DFT results

Task: estimate the HSE06 result for orthorhombic BiInO3 (space group #33).
Answer: calculated energy gap 4.15 eV

Task: estimate the HSE06 result for tetragonal ordered Cu3Ta0.5Nb0.5Te4 (space group #115).
Answer: calculated energy gap 1.56 eV

Q: What does HSE06 with spin-orbit coupling give for chalcopyrite ZnSiAs2 (space group #122)?
A: The calculated energy gap is 1.70 eV.
When it is measured, the band gap is 1.74 eV.

Q: What does DD-r2SCANH with spin-orbit coupling give for orthorhombic Zn3WN4 (space group #31)?
A: The calculated energy gap is 4.16 eV.
In the lab, it shows a band gap of 4.0 eV (powder, diffuse reflectance).

Q: What does HSE06 give for monoclinic AgMgGaTe3 (space group #8)?
A: The calculated energy gap is 1.01 eV.

Task: estimate the DD-r2SCANH with spin-orbit coupling result for NaAlSe2 (space group I4/mcm).
Answer: calculated energy gap 4.12 eV

Task: estimate the DD-RSH-CAM result for triclinic KScHBP2O9 (space group #2).
Answer: calculated energy gap 10.29 eV

Q: What does HSE06 give for orthorhombic BiCuPdS3 (space group #19)?
A: The calculated energy gap is 1.30 eV.